Simulation summary

Crystal	Space group	Case	Functional	Remark	Result	measured
NbW2S5Se	Cm	sheet, 2 layers	LDA	-	DOS near E_F (about ±0.2 eV) 0.406 states/eV per atom	-
LuGa2AlO6	R3	Mg substituting for Al, 1 in 4	r2SCAN	-	net spin magnetisation per cell 1 μB; largest local magnetic moment (spin contribution) 0.083 μB	-
Ni2Si(110) surface	Fm-3m	9.4 Å thick layer	PBEsol	doubtful: it includes the strain energy of another functional's geometry	surface energy σ 1.82 J/m2	-
ZnO(10-10) surface	-	5.7 Å thick layer	PBE+D4	-	ionization potential 5.94 eV	ionisation energy 8 eV ((10-10) face)